## ε-Co3N
r2SCAN meta-GGA results
net magnetic moment μ: 0.93 μB/atom

## Ba2Cu2CoO2Se2 (I4/mmm)
r2SCAN meta-GGA results
remark: doubtful: the run may have ended in a false, metastable or unconverged electronic or spin state
net magnetic moment μ: 0.30 μB/atom

## CoFeTiSi (No. 216), biaxial ε_∥ = -0.75%, (001) plane
LAK results
net magnetic moment μ: 0.25 μB/atom
measured: unstrained CoFeTiSi (F-43m): saturation moment per atom = 0.3108 μB (magnetometry)

## rutile VO2 (No. 136), biaxial ε_∥ = -0.75%, (110) plane
r2SCAN meta-GGA results
net magnetic moment μ: 0.33 μB/atom

## Cu4Ni5CoLa2 (No. 65)
WC results
net magnetic moment μ: 0.14 μB/atom

## Pt3Co (No. 221), biaxial ε_∥ = -1.5%, (001) plane
r2SCAN meta-GGA results
net magnetic moment μ: 0.77 μB/atom
measured: unstrained Co0.25Pt0.75 (Pm-3m): saturation moment per atom = 0.7 μB

## Co2PtSc (No. 123), under an applied pressure of 10 GPa
HSE06 hybrid DFT results
net magnetic moment μ: 0.71 μB/atom

## Co3Au4 (No. 139)
r2SCAN meta-GGA results
remark: doubtful: it relaxed to a cell whose proportions differ from the given one's by over 8%
net magnetic moment μ: 0.85 μB/atom

## B2 PdMn (No. 221), +5.4% shear, axes [110] and [001]
DFT (PBEsol) results
remark: not the ground state
net magnetic moment μ: 2.18 μB/atom

## PbReF6 (R-3)
r2SCAN meta-GGA results
remark: doubtful: it relaxed to a cell whose proportions differ from the given one's by over 8%
net magnetic moment μ: 0.38 μB/atom

## MnMgSi (No. 129)
PBEsol+SOC results
net magnetic moment μ: 0.60 μB/atom

## RhNi3 (No. 221)
r²SCAN+SOC results
net magnetic moment μ: 0.85 μB/atom

## Fe3GaAl2 (P4/mmm)
DFT-LDA results
net magnetic moment μ: 0.36 μB/atom

## hexagonal Mn3Ge
r2SCAN meta-GGA results
net magnetic moment μ: 2.60 μB/atom
measured: Mn3Ge (D0_22, I4/mmm): saturation moment per atom = 0.23 μB (298 K, composition Mn3.4Ge)

## Zr2VAl3 (R-3m), -2.4% uniaxial strain along [0001]
DFT (PBEsol) results
net magnetic moment μ: 0.00 μB/atom

## WVS4 (No. 38), in the NbWS4 lattice
rVV10 results
net magnetic moment μ: 0.14 μB/atom

## Ta2CrMn2Fe (C2/m)
EV93 results
remark: doubtful
net magnetic moment μ: 0.66 μB/atom

## ordered VI0.75Br1.25 (No. 8)
BEEF-vdW results
remark: not the ground state
net magnetic moment μ: 1.00 μB/atom

## Ni8PtPd (No. 83)
r2SCAN meta-GGA results
net magnetic moment μ: 0.68 μB/atom

## IrCo2 (No. 187), in the Ru2Ir lattice
optB88-vdW results
net magnetic moment μ: 1.35 μB/atom

## L12 NiPt3 (No. 221), +2.25% shear, axes [110] and [001]
HSE06 hybrid DFT results
net magnetic moment μ: 0.50 μB/atom

## AgCd2Fe (No. 123), biaxial ε_∥ = +1%, (001) plane
HSE12s results
net magnetic moment μ: 0.84 μB/atom

## AlNiCrTi (No. 216), uniaxially strained by +2.4% along [001]
AM05+SOC results
net magnetic moment μ: 0.45 μB/atom

## MoYSi (No. 129)
DFT-LDA results
net magnetic moment μ: 0.00 μB/atom